[r²SCANh] CaNb₂O₄ in Pbcm: enthalpy of formation = -2.94 eV atom⁻¹
[r²SCANh] MnTi₁₅S₃₂ in R-3m: enthalpy of formation = -1.47 eV atom⁻¹
[DFT-r2SCAN] V₆GaBi in Pm-3: enthalpy of formation = -0.06 eV atom⁻¹
[r²SCAN+rVV10] kesterite Cu₂BeSnSe₄: enthalpy of formation = -0.48 eV atom⁻¹
[HSE06+D3] BiTeCl in P63mc: enthalpy of formation = -0.64 eV atom⁻¹ [experimental value: formation enthalpy = -165.2 kJ/mol (298 K, from decomposition vapour pressure data)]
[r²SCAN+rVV10] ScNiZn in Pnma: enthalpy of formation = -0.46 eV atom⁻¹
[r²SCAN+rVV10] AgMg₂GaS₄ in I-42m: enthalpy of formation = -1.14 eV atom⁻¹
[HSEsol] Ba₂SnTe₃ in C2/c: enthalpy of formation = -1.41 eV atom⁻¹
[DFT-r2SCAN] LiPd₇ in Fm-3m: enthalpy of formation = -0.16 eV atom⁻¹
[DFT-r2SCAN] Y₃AgN in Imma: enthalpy of formation = -0.92 eV atom⁻¹
[r²SCAN+rVV10] Sc₂InSe in P6₃/mmc: enthalpy of formation = -1.15 eV atom⁻¹
[r²SCAN+rVV10] CsGeI3 in R3m: enthalpy of formation = -0.93 eV atom⁻¹
[DFT-HSE06] Cu₂BeSiTe₄ in I-4: enthalpy of formation = -0.29 eV atom⁻¹
[DFT-r2SCAN] CoCu3Si8P12 in P1: enthalpy of formation = -0.26 eV atom⁻¹
[DFT-HSE06] low-temperature monoclinic BaBiO₃ in P2₁/c: enthalpy of formation = -1.78 eV atom⁻¹
[r²SCANh] TaCd8GaSn4Ge2P16 in I-4, no spin: enthalpy of formation = -0.20 eV atom⁻¹